Calculated properties

| Formula | Space group | System | Functional | Remark | Calculated band gap [eV] | experiment |
|---|---|---|---|---|---|---|
| cubic perovskite AlYO₃ | - | - | GW (G0W0@PBE) | - | 4.56 | - |
| trigonal CrMo₃N₄ | P3̄m1 | uniaxial [11̄00] strain of -1.6% | PBE+rVV10L | - | 0.00 | - |
| cubic PtHfSi | F4̄3m | ε = +3% along [001], all other strain components zero | HSE06@PBE | - | 1.34 | - |
| orthorhombic MgNa₂Se₂ | Ibam | ε = +2.4% along [001], all other strain components zero | DFT (PBEsol) | - | 2.05 | - |
| orthorhombic Mo₃W₄Ta | Cmmm | - | DFT (r2SCAN) | - | 0.00 | - |
| trigonal ordered In₀.₅Ga₀.₅P | P3m1 | biaxial ε∥ = +2.4%, (0001) plane | GW (G0W0@LDA) | - | 0.97 | unstrained In0.5Ga0.5P (alloy, F-43m): band gap 1.9 eV (295 K) |
| LaAs | P63/mmc | started as NiAs type | DFT (r2SCAN) | doubtful: the gap is so narrow that the bands may be crossed or inverted | 0.14 | - |
| tetragonal Ge₂CO₂ | I4̄m2 | - | PBE0 | - | 3.55 | - |
| ZrMoO5 | I4mm | - | DFT (PBEsol) | - | 0.85 | - |
| monoclinic Ga₅InP₆ | Cm | [100], [001] shear strain component = +3.6% | HSE06@PBE | - | 1.80 | - |
| monoclinic NiCoFe₂ | P2/m | uniaxial [010] strain of +1% | DFT (PBEsol) | - | 0.00 | - |
| Bi2Al4O9 | Pbam | +2% biaxial strain in the (001) plane | LAK | - | 3.39 | - |
| Cs2Cd2Br3F3 | R-3m | - | PBE0@PBE | - | 2.74 | - |
| tetragonal Nb₂EuO₆ | P4/mmm | uniaxial [001] strain of -2% | DFT (PBEsol) | - | 0.00 | - |
| SnGeSi2O8 | Pm | +1.5% biaxial strain in the (001) plane | r2SCAN+D3(BJ)-ATM | - | 3.09 | - |
| cubic CdS | F4̄3m | - | DFT (PBE) | - | 1.14 | band gap 2.5 eV |
| SnHfSe₂S₂ | - | two-dimensional crystal, ΔL/L0 = +1.6% along the in-plane direction orthogonal to a shortest lattice vector, other dimensions clamped | hybrid DFT (HSE06) | - | 0.28 | - |
| rhombohedral Cu₃BiS₃ | R3̄ | - | DFT (PBE) | - | 0.56 | Cu3BiS3 (P212121): optical gap 1.4 eV (direct forbidden Tauc fit, optical absorption) |
| monoclinic AlPO₄ | P2₁ | biaxial ε∥ = +3%, (010) plane | DFT-LDA | - | 5.78 | unstrained AlPO4 (phase not stated): optical gap 8.1 eV |
| WS2 | P63/mmc | +3% biaxial strain in the (0001) plane | GW (G0W0@PBE) | - | 1.09 | WS2 (layered van der Waals crystal, P63/mmc): band gap 1.4 eV (300 K, ionic liquid-gated ambipolar transistor transfer curves) |
| trigonal InNaBr₄ | P3m1 | - | hybrid DFT (HSE06) | - | 0.48 | - |
| SrMn2As2 | P-3m1 | +0.8% biaxial strain in the (0001) plane | DFT (PBE) | - | 0.00 | - |
| tetragonal CoRu₇ | P4/mmm | - | DFT (r2SCAN) | - | 0.00 | - |
| orthorhombic MgGeN₂ | - | biaxial ε∥ = -2%, (001) plane | HSE06@PBE | - | 4.50 | MgGeN2 (Pna21): band gap 4.28 eV (film, optical transmittance) |
| 2H-SiC | P63mc | -2.25% uniaxial strain along [11-20], other dimensions held | rev-vdW-DF2 | - | 2.15 | unstrained SiC (2H, P63mc): band gap 3.2 eV |
| rhombohedral NbLiO₃ | R3c | - | WC | - | 3.27 | band gap 4.0 eV (approximate) |
| anatase-type ZrO₂ | - | - | SCAN | - | 4.48 | ZrO2 (phase not stated): band gap 5.8 eV (indirect) |
| SnHfSiO6 | P2 | +1% biaxial strain in the (001) plane | HSE06@PBE | - | 5.05 | - |
| β-tridymite SiO₂ | P6₃/mmc | - | DFT (PBEsol) | - | 5.54 | SiO2 (amorphous, fused silica): band gap 9.0 eV (298 K) |
| orthorhombic Ti₂CaSrO₆ | Cmmm | biaxial ε∥ = -2%, (001) plane | GLLB-SC | - | 4.05 | - |
| rhombohedral CdPO₃ | R3 | ε = +2.4% along [0001], all other strain components zero | PBE0@PBE | - | 3.01 | - |
| monoclinic ordered Ga₀.₇₅Al₀.₂₅N | Pm | biaxial ε∥ = -2.25%, (001) plane | PW91 | - | 2.39 | Ga0.75Al0.25N (alloy, P63mc): band gap 3.95 eV (film, 106 nm, 300 K, spectroscopic ellipsometry) |